formula; space group; system; observed; method; remark; result
AsF3; Ama2, #40; -; -; HSE06+D3; -; theoretical lowest direct bandgap 7.127 eV
Sr3Al2O6; I4/mmm, #139; -0.8% biaxial strain in the (001) plane; unstrained Sr3Al2O6 (Pa-3): band gap 6.3 eV; hybrid DFT (HSE06); -; theoretical lowest direct bandgap 3.735 eV
BaGaPO; P3m1, #156; -; -; hybrid DFT (HSE06); -; theoretical lowest direct bandgap 2.488 eV
CaZn3S4; Amm2, #38; -; -; DD-r²SCANH; -; theoretical lowest direct bandgap 3.747 eV
MgS; P42/mnm, #136; -; -; WC; -; theoretical lowest direct bandgap 3.163 eV
Al2STe2; Imm2, #44; on the lattice of Ga2STe2; -; WC; -; theoretical lowest direct bandgap 2.144 eV
RbZnSb; P-6m2; -; -; SCAN0; -; theoretical lowest direct bandgap 1.866 eV
Ag3AuSe2; R32; -; Ag3AuSe2 (I4132): band gap 0.9 eV (powder, diffuse reflectance); hybrid DFT (HSE06); -; theoretical lowest direct bandgap 2.123 eV
AlInGa2N2As2; Pm, #6; -; -; hybrid DFT (HSE06); -; theoretical lowest direct bandgap 0.587 eV
YAgSe2; C2/m, #12; +1% biaxial strain in the (010) plane; -; HSE12; -; theoretical lowest direct bandgap 2.959 eV
GeC; R-3m, #166; -0.5% biaxial strain in the (0001) plane; -; HSE12s; -; theoretical lowest direct bandgap 2.824 eV
SnTiO3; P21/m, #11; -2.4% biaxial strain in the (010) plane; -; DSH; -; theoretical lowest direct bandgap 3.497 eV
SnPtO4; I41md, #109; -; -; hybrid DFT (HSE06); -; theoretical lowest direct bandgap 2.711 eV
CeNI; P4/nmm, #129; -; -; r²SCAN+rVV10; -; theoretical lowest direct bandgap 1.369 eV
RbBrF2; P63/mmc, #194; +2.25% shear strain between [0001] and [1-100]; -; DFT (r2SCAN); -; theoretical lowest direct bandgap 3.405 eV
AlB3AsSb3; Pmm2, #25; -; -; HISS+SOC; -; theoretical lowest direct bandgap 1.265 eV
ScGaAlN3; I4mm; at 7.5 GPa; -; hybrid DFT (HSE06); -; theoretical lowest direct bandgap 1.938 eV
Cd2Hg2SeTe3; P3m1, #156; -; -; SCAN0; -; theoretical lowest direct bandgap 1.020 eV
RbAgTe; P4/nmm, #129; -; -; TPSSh; -; theoretical lowest direct bandgap 1.533 eV
AlB3N4; P-4m2; -1.5% uniaxial strain along [110]; -; DD-RSH-CAM; -; theoretical lowest direct bandgap 5.709 eV
AgZnPO4; I-4, #82; -; -; hybrid DFT (HSE06); -; "theoretical lowest direct bandgap 4.338 eV; harmonic mean of the directional hole effective masses 3.809 m₀; Voigt–Reuss–Hill shear modulus 21.64 GPa; VRH Young's modulus 59.19 GPa; C11 105.3 GPa; C12 54.44 GPa"
Sr2TiGeO6; C2/m; on the lattice of Sr2TiSnO6; -; hybrid DFT (HSE06); -; theoretical lowest direct bandgap 3.913 eV
Al4BP5; R3m, #160; -; -; DFT (r2SCAN); -; theoretical lowest direct bandgap 1.376 eV
RuIn3; P42/mnm, #136; +2% biaxial strain in the (110) plane; -; revTPSS; doubtful: the gap is so narrow that the bands may be crossed or inverted; theoretical lowest direct bandgap 0.396 eV